Calculations on La$_{2}$HfRh$_{4}$Ge$_{3}$ [#115] (under biaxial strain of +1% in the (100) plane) with DFT (PBEsol) yield a volume of 19 Å³/atom.

With evGW@r²SCAN, we obtain for CI$_{4}$ [#121] a computed band gap of 3.8 eV.

Measurements on UMn2 (Fd-3m) find a = 7.16 Å (cF24) and a density of 12.57 g/cm³ (C15). With DFT (PBEsol), we obtain for C15 UMn$_{2}$ (remark: doubtful) a lattice constant a of 6.913 Å, a density of 13.99 g/cm³ and a mean distance to the nearest neighbour of 2.585 Å.

Calculations on Ag$_{5}$Pt$_{4}$Ni [#47] with DFT (PBEsol) (remark: without LO-TO splitting) yield a top optical phonon of 215 cm-1.

Calculations on Be2HgSe3 [Cc] with r2SCAN meta-GGA yield an energy of formation of -0.7 eV/atom.

When unstrained C16H4Cl4N4 (P-1) is measured, the volume is 12.89 Å³/atom (296 K, diffraction). Calculations on C$_{16}$H$_{4}$Cl$_{4}$N$_{4}$ [#2] (under biaxial strain of +1% in the (010) plane) with rVV10 yield a volume of 12 Å³/atom.

Calculations on Al8As3Sb5 [R3m] (at 2 GPa) with DFT (PBEsol) yield a computed smallest direct gap of 0.434 eV.

Calculations on V$_{6}$CrGe [#200] (pressurized to 6 GPa) with DFT (PBEsol) yield a volume of 12 Å³/atom.

Calculations on ZnMn$_{2}$CrO$_{6}$ [#146] (under biaxial strain of -0.75% in the (0001) plane) with r2SCAN meta-GGA yield a net moment of 0.4 μB/atom.

Calculations on double perovskite Ba$_{2}$ScNbO$_{6}$ with HSE06 hybrid DFT (remark: doubtful) yield a hole mass (harmonic mean over directions) of 1.323 m_e.

Calculations on Nb$_{8}$AlCr$_{3}$Mo$_{4}$ [#221] with DFT (PBEsol) yield a reflectance at 589 nm of 60.79 %, a refractive index at 589 nm of 4.138, an extinction coefficient at 589 nm of 3.977, a refractive index at 193 nm of 0.904 and an extinction coefficient at 193 nm of 2.890.

Calculations on ScAlSi$_{2}$ [#164] with PET-OMat-S (machine-learned potential) yield a bulk modulus of 83 GPa.

Calculations on Na$_{2}$SiMoN$_{4}$ [#82] with r²SCAN+D3(BJ)-ATM yield a volume of 13 Å³/atom.

With HSE06 hybrid DFT, we obtain for GaAl$_{3}$SbAs$_{3}$ [#156] (under biaxial strain of +2.4% in the (0001) plane) a lattice constant a of 4.187 Å, a lattice constant c of 13.36 Å, a density of 4.069 g/cm³, a mean distance to the nearest neighbour of 2.500 Å, a shortest distance from As to its first shell of neighbours of 2.472 Å and a longest distance from As to its first shell of neighbours of 2.539 Å.

With DFT (PBEsol), we obtain for VRuCoAl [#99] (in the VRuCoGa lattice) a bulk modulus of 220 GPa.

With DFT-LDA, we obtain for CsRb$_{2}$MnO$_{4}$ [#121] (pressurized to 0.5 GPa) a computed band gap of 1.0 eV.